Computed values

[PBE] W2LiCN2 (P6_3/mmc): V/N = 10.0 Å³ per atom
[r²SCAN] K3RbS2 (Pn-3m): V/N = 35.3 Å³ per atom
[HSE06] β-strontium cyanamide (R-3m): V/N = 17.2 Å³ per atom [expt.: volume = 17.12 Å³/atom (293 K, diffraction)]
[r²SCAN] NiK2Sb2 (Cmcm): V/N = 33.5 Å³ per atom
[PBEsol] LaCu2O4 (I41/a): V/N = 11.8 Å³ per atom
[r²SCAN] ReWSc (Imma): V/N = 17.7 Å³ per atom
[r2SCAN+rVV10] indium telluride chloride (InTeCl) (Pnnm): V/N = 31.9 Å³ per atom
[r2SCAN+rVV10] Mg4MnN4F (I-4): V/N = 12.2 Å³ per atom
[r2SCANh] NbBaLiSe4 (I222): V/N = 30.3 Å³ per atom
[r²SCAN] ReV (Pm-3m): V/N = 13.8 Å³ per atom
[PBE] BaPO3 (P63mc): V/N = 17.3 Å³ per atom
[PBE] ammonium fluoride-I: V/N = 10.4 Å³ per atom [expt.: volume = 10.17 Å³/atom (diffraction)]
[r²SCAN] potassium cyanamide (K2CN2) (C2/m): V/N = 17.9 Å³ per atom
[r2SCAN+rVV10] GaCu2Te2I (I-4m2): V/N = 27.0 Å³ per atom
[r2SCAN+rVV10] BiTlCs2Br6 (Fm-3m): V/N = 41.2 Å³ per atom
[r²SCAN] ScNa5O4 (Pmmn): V/N = 14.9 Å³ per atom
[PBE] RbSmTe2 (R-3m): V/N = 39.3 Å³ per atom
[r²SCAN] PtVB (Cmcm): V/N = 11.2 Å³ per atom
[r²SCAN] Ca122 (CaFe2As2) (I4/mmm): V/N = 18.6 Å³ per atom
[r²SCAN] Ba2CaAl3Ge3 (P63/mmc): V/N = 26.5 Å³ per atom
[r2SCAN+U] RaFeO3 (P63mc): V/N = 13.8 Å³ per atom
[r²SCAN] AuCu (Imma): V/N = 14.5 Å³ per atom [expt.: volume = 14.44 Å³/atom (diffraction)]
[PBE] CoMnGe2 (Pmn2_1): V/N = 14.1 Å³ per atom
[PBE] Os3LaB2 (P6/mmm): V/N = 14.0 Å³ per atom
[r2SCAN0] MgBa2F6 (I4/mmm): V/N = 14.6 Å³ per atom
[r²SCAN] Al4CaNa (P6_3mc): V/N = 20.9 Å³ per atom
[r²SCAN] Fe2Co3Ca2O10 (P1): V/N = 11.2 Å³ per atom
[r²SCAN] V8W5Os7 (P4/mmm): V/N = 14.1 Å³ per atom
[HSEsol] KCdP (P63/mmc): V/N = 27.1 Å³ per atom
[r2SCAN+rVV10] NbSiCl8 (P-1): V/N = 26.3 Å³ per atom
[r²SCAN] LiSrGaAs2 (P2/m): V/N = 22.9 Å³ per atom
[HSE06+D3] MgSr2Br6 (P-31m): V/N = 32.3 Å³ per atom